DFT results

When CGe13Si2 [#156] ((0001) in-plane biaxial strain of +2%) is calculated with GFN1-xTB (tight binding), the V/N is 23.2 Å³ per atom. When MgZn2O3 (magnesium zinc oxide) [#119] ((110) in-plane biaxial strain of +1%) is calculated with PBEsol, the V/N is 11.9 Å³ per atom. When intermetallic Ru2AgCu5 [#156] (uniaxial strain ε = +3% along [0001]) is calculated with r2SCAN, the V/N is 13.2 Å³ per atom. When BeCu2ZrS4 (beryllium copper zirconium sulfide) [#42] is calculated with PET-MAD-S 1.6 (machine-learned potential), the V/N is 18.3 Å³ per atom. Measurements on unstrained Ba4Ta2O9 (P63/m) find a volume of 17.83 Å³/atom (diffraction). We ran PBEsol on Ba4Ta2O9 (barium tantalum oxide) [#176] (uniaxial strain ε = +2.4% along [1-100]) and found that its V/N is 17.6 Å³ per atom. We ran r2SCAN on Fe5Ge2 (iron germanide) [#12] (magnetic ordering: ferromagnetic) and found that its V/N is 12.5 Å³ per atom. When HfZrVS6 (hafnium zirconium vanadium sulfide) [#149] is calculated with r2SCAN+D3(BJ), the V/N is 20.7 Å³ per atom. We ran HSE06 on ZrCoGa2 [Cmcm] and found that its V/N is 15.1 Å³ per atom.